Calculated properties

revTPSS run on CuAl7 (space group R-3m) finished: average DOS within approximately ±0.2 eV of the Fermi level = 0.372 states/eV per atom
WC run on ordered Hf₀.₅Zr₀.₅C (space group P4/mmm), constrained to the HfTiC₂ lattice finished: average DOS within approximately ±0.2 eV of the Fermi level = 0.139 states/eV per atom
PW91 run on Heusler InCu₂Sc finished: average DOS within approximately ±0.2 eV of the Fermi level = 0.382 states/eV per atom, average vF = 6.029 10⁵ m/s
r²SCAN run on Cr₃VSi₄ (space group R3), +2.4% (0001) biaxial strain finished: average DOS within approximately ±0.2 eV of the Fermi level = 0.851 states/eV per atom
r²SCAN run on AgAu2Sn (space group Pmm2), on the lattice of AgCu2Sn finished: average DOS within approximately ±0.2 eV of the Fermi level = 0.226 states/eV per atom
GGA-PBEsol run on VRe3P4 (space group Pmm2) finished: average DOS within approximately ±0.2 eV of the Fermi level = 0.406 states/eV per atom
GGA-PBEsol run on GaAlTi₂O₆ (space group R3), -1.5% (0001) biaxial strain finished: average DOS within approximately ±0.2 eV of the Fermi level = 0.497 states/eV per atom, spin polarization around the Fermi energy = 99.78 %, maximum local spin moment = 0.884 Bohr magnetons, E_strain = 5.450 meV atom⁻¹, average in-plane stress (tensile positive) = -5.719 GPa
SCAN run on Sn₂Ti₄CN (space group P-3m1) finished: average DOS within approximately ±0.2 eV of the Fermi level = 0.567 states/eV per atom
GGA-PBEsol run on SnZnNiCo (space group P4mm), +1.2% (001) biaxial strain finished: average DOS within approximately ±0.2 eV of the Fermi level = 0.591 states/eV per atom, spin polarization around the Fermi energy = 7.36 %, maximum local spin moment = 0.668 Bohr magnetons
DFT-LDA run on Co₃V (space group I4/mmm) finished: average DOS within approximately ±0.2 eV of the Fermi level = 1.323 states/eV per atom, average vF = 2.073 10⁵ m/s, spin polarization around the Fermi energy = 4.33 %, maximum local spin moment = 0.586 Bohr magnetons
GGA-PBE run on Fe3CoMn3 (space group Cm), -0.5% biaxial strain in the (100) plane (remark: doubtful) finished: average DOS within approximately ±0.2 eV of the Fermi level = 1.514 states/eV per atom
SCAN run on NiPtIr₂Si₄ (space group Pm), constrained to the Co₂PtNiSi₄ lattice (remark: doubtful: the k-mesh, or the interpolation on it, may be too coarse) finished: average DOS within approximately ±0.2 eV of the Fermi level = 0.208 states/eV per atom
GGA-PBE run on 4H-Cu finished: average DOS within approximately ±0.2 eV of the Fermi level = 0.314 states/eV per atom, average vF = 9.783 10⁵ m/s
DFT-LDA run on rock salt TiC (space group Fm-3m), at a pressure of 3 GPa finished: average DOS within approximately ±0.2 eV of the Fermi level = 0.153 states/eV per atom, average vF = 5.545 10⁵ m/s
GGA-PBE run on A7 Sb (remark: doubtful: the k-mesh, or the interpolation on it, may be too coarse) finished: average DOS within approximately ±0.2 eV of the Fermi level = 0.064 states/eV per atom
PBE+D2 run on V3S4Se2 (space group P-3m1) (remark: doubtful) finished: average DOS within approximately ±0.2 eV of the Fermi level = 0.750 states/eV per atom
GGA-PBE run on In₄AgNi (space group I422) finished: average DOS within approximately ±0.2 eV of the Fermi level = 0.500 states/eV per atom
revTPSS run on AlCoTi (space group P3m1) finished: average DOS within approximately ±0.2 eV of the Fermi level = 1.074 states/eV per atom, average vF = 1.435 10⁵ m/s
r2SCAN+rVV10 run on Zn₂SrGe₂ (space group I4/mmm) finished: average DOS within approximately ±0.2 eV of the Fermi level = 0.181 states/eV per atom
revTPSS run on Li5In4 (space group P-3m1) finished: average DOS within approximately ±0.2 eV of the Fermi level = 0.166 states/eV per atom
GGA-PBEsol run on gupeiite (Fe₃Si) finished: average DOS within approximately ±0.2 eV of the Fermi level = 0.830 states/eV per atom, average vF = 2.204 10⁵ m/s, spin polarization around the Fermi energy = 4.00 %, maximum local spin moment = 2.450 Bohr magnetons, ħω_p (directional average) = 3.876 eV, ρ0λ averaged over transport directions = 9.643 10⁻¹⁶ Ω m² [lab value: ordered moment 2.4 μB (for Fe)]
GGA-PBEsol run on Ni4AgAuSn2 (space group R3m) finished: average DOS within approximately ±0.2 eV of the Fermi level = 0.581 states/eV per atom
SCAN run on AlGa₃N₂As₂ (space group Cmm2) finished: average DOS within approximately ±0.2 eV of the Fermi level = 0.102 states/eV per atom
GGA-PBE run on SnAg₂Au (space group Amm2), constrained to the AuCu₂Sn lattice finished: average DOS within approximately ±0.2 eV of the Fermi level = 0.243 states/eV per atom
revPBE run on PdPtSi₂ (space group Pmn2₁), +1.2% axial strain in the [100] direction finished: average DOS within approximately ±0.2 eV of the Fermi level = 0.248 states/eV per atom, E_strain = 0.637 meV atom⁻¹, stress along the uniaxial loading direction (positive for tension) = 1.260 GPa
r²SCAN run on ordered In₀.₇₅Ga₀.₂₅Sb (space group R3m) finished: average DOS within approximately ±0.2 eV of the Fermi level = 0.029 states/eV per atom
LAK run on NbTi₃ZrN₅ (space group I4mm) finished: average DOS within approximately ±0.2 eV of the Fermi level = 0.384 states/eV per atom
GGA-PBEsol run on CdCuS2 (space group P3m1) finished: average DOS within approximately ±0.2 eV of the Fermi level = 0.535 states/eV per atom
WC run on Pt₃V (space group Pm-3m) finished: average DOS within approximately ±0.2 eV of the Fermi level = 1.135 states/eV per atom, spin polarization around the Fermi energy = 72.43 %, maximum local spin moment = 1.424 Bohr magnetons [lab value: Pt3V (phase not stated): ordered moment 1 μB (for V, 1.7 K, atomically ordered)]
GGA-PBE run on NiTaH (space group Cm), constrained to the TaVH lattice finished: average DOS within approximately ±0.2 eV of the Fermi level = 0.675 states/eV per atom, average vF = 3.254 10⁵ m/s
GGA-PBEsol run on Zn₃CuO₄ (space group Cm) finished: average DOS within approximately ±0.2 eV of the Fermi level = 0.392 states/eV per atom, spin polarization around the Fermi energy = -54.03 %, maximum local spin moment = 0.532 Bohr magnetons
GGA-PBE run on NbWO5 (space group I4mm) finished: average DOS within approximately ±0.2 eV of the Fermi level = 0.271 states/eV per atom